monoclinic HfZrNiS<sub>4</sub> (space group Cm, #8) was studied in DFT-r2SCAN, where its formation energy from the elements equals -1.57 eV per atom. tetragonal BaSrSbF (space group P4/nmm, #129) (on the lattice of BaSrBiF) was studied in DFT-r2SCAN, where its minimum optical phonon frequency ω<sub>min</sub> at the Γ point (imaginary modes negative) equals 25.71 cm⁻¹, its mean clamped-ion dielectric constant equals 5.853 and its long-wavelength index of refraction (isotropic average) equals 2.419. Within MACE-MPA-0 (machine-learned potential), tetragonal NaCdPSe<sub>4</sub> (space group I-4, #82) (remark: doubtful: it relaxed to a cell whose proportions differ from the given one's by over 8%) is found to have a K<sub>0</sub> of 18 GPa. monoclinic Ga<sub>3</sub>Al<sub>2</sub>N<sub>4</sub>P (space group Cm, #8) (+2% biaxial strain in the (010) plane) was studied in DFT-r2SCAN, where its unit cell dimension a equals 11.08 Å, its b equals 3.255 Å, its c-axis lattice parameter equals 8.207 Å, its calculated density equals 4.552 g/cc, its average distance from each atom to its closest neighbor equals 1.987 Å and its shortest P–neighbor distance in the first coordination shell equals 2.251 Å. Pt4Cu3 (space group R3) was studied in EAM (force field), where its minimum optical phonon frequency ω<sub>min</sub> at the Γ point (imaginary modes negative) equals 88.25 cm⁻¹. Within RPA@r2SCAN, hexagonal AlTe (space group P6<sub>3</sub>/mmc, #194) is found to have a formation energy from the elements of -0.30 eV per atom. Within B3LYP, hexagonal MoVTe<sub>4</sub> (space group P-6m2, #187) (-4.5% uniaxial strain along [1-100]) is found to have a maximum spin magnetic moment on a single atom of 1.318 μB. In2GaAsBi2 (space group Cm) (on the lattice of In2GaAsSb2) was studied in DFT-HSE06, where its mean density of states in a window of roughly ±0.2 eV centred on E<sub>F</sub> equals 0.322 states/eV per atom. Sc4Zr2ZnGaC2 (space group I4/mmm) was studied in PET-MAD-S 1.6 (machine-learned potential), where its V/N equals 17.8 Å³ per atom. MnCoPtNi (space group Pmmm) (+1.5% biaxial strain in the (001) plane, other dimensions held) was studied in MACE-MPA-0 (machine-learned potential), where its strain energy E<sub>s</sub> equals 7.219 meV atom⁻¹ and its mean in-plane stress (negative in compression) equals 5.780 GPa. Within HISS+SOC, monoclinic ordered Cs<sub>0.4</sub>Li<sub>0.6</sub>At (space group C2/m, #12) (+2.4% biaxial strain in the (100) plane) is found to have a computed lowest direct bandgap of 3.107 eV. wurtzite CdO (space group P63mc) (-1% uniaxial strain along [1-100]) was studied in SOGGA, where its V/N equals 16.2 Å³ per atom. Experimentally, unstrained CdO (Fm-3m) has a volume of 12.95 Å³/atom (diffraction).